Simulation summary

[PBEsol+SOC] hcp Ru (P63/mmc), (0001) surface, 4.3 Å film: workfunction = 5.12 eV [experiment: work function = 5.4 eV ((0001) face)]
[r2SCAN meta-GGA] CsCl-type MgAu, neutral Mg-on-Au antisite defect, 32-atom cell: average DOS within approximately ±0.4 eV of the Fermi level = 0.273 states/eV per atom
[PBE0@PBE] Ge2N2O (Cmc21), (110) surface, 9.8 Å film: computed bandgap energy = 4.23 eV
[DFT-LDA] ordered GaTe0.25Se0.375S0.375 (P3m1) (remark: doubtful: it includes the strain energy of another functional's geometry): mixing energy relative to Ga4TeSe3 and Ga4TeS3 in the P3m1 structure = 4.928 meV atom⁻¹
[HSE06 hybrid DFT] Al2NP(11-20) slab (P3m1), 3.4 Å film: E_vac − E_CBM = 2.78 eV
[DFT (PBEsol)] LiGaSe2(11-20) slab (R3m), 12.2 Å film: ionization potential (IP) = 5.57 eV
[DFT (PBE)] Ga3PAs2 (Imm2): cell parameter a = 4.008 Å, b-axis length = 12.01 Å, c = 5.658 Å, crystal density = 4.754 g/cm3, mean NN distance = 2.421 Å, mean bond length at the Ga site for 4-fold coordination = 2.453 Å
[revTPSS] B2NP (P3m1), neutral P-on-B antisite defect (3-fold site), 36-atom cell: computed energy gap between occupied and unoccupied states = 0.139 eV
[DFT (PBEsol)] HfTaTiRuO8 (P-1): average DOS within approximately ±0.4 eV of the Fermi level = 0.354 states/eV per atom, DOS spin polarization near EF = -62.90 %, maximum spin magnetic moment on a single atom = 0.794 μB
[HSE06@PBE] ordered BiSbSe1.5Te1.5, neutral Se vacancy (next to 3 Bi and 3 Sb) in a sheet, 20-atom cell: computed max. energy gap near EF = 0.835 eV, computed energy gap between occupied and unoccupied states = 0.835 eV
[HSE06 hybrid DFT] ordered Hg0.25Zn0.75S (P-4m2), neutral Hg vacancy, under +1.2% of biaxial strain in the (001) plane (on the ordered crystal's own axes), 32-atom cell (remark: doubtful): cell spin magnetic moment = 0.250 μB, maximum spin magnetic moment on a single atom = 0.143 μB
[DFT (PBEsol)] Ni2Cu3 (C2/m), (100) surface, 10.8 Å film (remark: doubtful): average DOS within approximately ±0.2 eV of the Fermi level = 0.955 states/eV per atom
[DFT (PBE)] ordered CrTa0.5Nb0.5O4 (C222): mean bond length at the Ta site for 6-fold coordination = 1.993 Å
[MS2] Hf2TiNiSi4 (Pm) (remark: doubtful: it includes the strain energy of another functional's geometry): E_f = -0.44 eV/atom
[PBE+D3(BJ)] ordered PtSSe0.5Te0.5 (Pm), Bi substitutional on Te, 1 in 8 (remark: doubtful: the average over energy may be far from the value at the Fermi level itself, and can even change the other way): average DOS within approximately ±0.4 eV of the Fermi level = 0.242 states/eV per atom
[PBEsol+D4] TeSe (P2), Sb substitutional on Te (next to 2 Se), 8.33% Sb: computed energy gap between occupied and unoccupied states = 0.000 eV
[PW91] MgBe3O4 (Cm), (010) surface, 4.3 Å film: E_vac − E_CBM = 2.19 eV
[DFT (PBE)] SrPbMgMoO6 (I-4): mean atomic volume = 13.0 Å3/atom
[optB86b-vdW] BP, neutral B-on-P antisite defect in a sheet, 32-atom cell, P-rich (remark: doubtful: it includes the strain energy of another functional's geometry): formation enthalpy = 2.17 eV
[optB88-vdW] Ta2NbC3(10-10) slab (P-3m1), 11.0 Å film (remark: doubtful: it includes the strain energy of another functional's geometry): surface energy γ = 3.58 J m-2
[DFT-LDA] CaF2-type NiSi2(111) slab, 6.2 Å film: workfunction = 4.72 eV [experiment: NiSi2 (Fm-3m): work function = 5.03 eV]
[DFT (PBEsol)] beta-FeP4(001) slab (C2/c), 19.2 Å film (remark: doubtful): mean NN distance = 2.181 Å, slab thickness between the outermost nuclei = 17.36 Å, minimum atomic pair distance r_min = 2.076 Å
[PET-OMat-S+D3(BJ) (machine-learned potential)] Zn2NCl (R3m), sheet, 2 layers: energy of cleavage = 0.36 J m-2
[DFT (PBE)] 2-MnP4 (P-1), Pb substitutional on P (site 1 of 4), 1 in 24: cell spin magnetic moment = 0.922 μB, maximum spin magnetic moment on a single atom = 0.247 μB
[DFT (PBE)] Sr2HfZrO6 (P21/c): minimum atomic pair distance r_min = 2.102 Å
[DFT (PBE)] Ti2CN(110) slab (P4/mmm), 12.9 Å film: workfunction = 3.53 eV
[DFT (PBEsol)] Zr2AlN MAX phase(10-10) slab, 11.2 Å film: average DOS within approximately ±0.2 eV of the Fermi level = 0.665 states/eV per atom
[MACE-MPA-0 (machine-learned potential)] TiMoCu2 (Pmn21): softest optical mode frequency at q = 0 (negative if unstable) = 54.35 cm-1
[revPBE] Al4P2AsSb (R3m), (11-20) surface, 4.1 Å film: E_vac − E_CBM = 3.41 eV
[MACE-MPA-0 (machine-learned potential)] zincblende CdO(110) slab, 10.7 Å film: surface energy γ = 0.71 J m-2 [experiment: CdO (Fm-3m): mean surface energy = 0.5 J/m² (rough surface enthalpy from heat of dissolution of powder, heat of solution calorimetry)]
[DFT (PBE)] Au: average DOS within approximately ±0.2 eV of the Fermi level = 0.282 states/eV per atom, Fermi-surface average of vF = 13.47 10⁵ m/s
[MS2] 2H-CdI2 (P-3m1), isolated sheet, 4 layers: ionization potential (IP) = 6.47 eV